Benchmark for C12H10Ho2O16 (P-1)

Volume
- calculated, r²SCAN+rVV10: 9.73 Å³/atom
- measured: 10.17 Å³/atom (293 K, diffraction)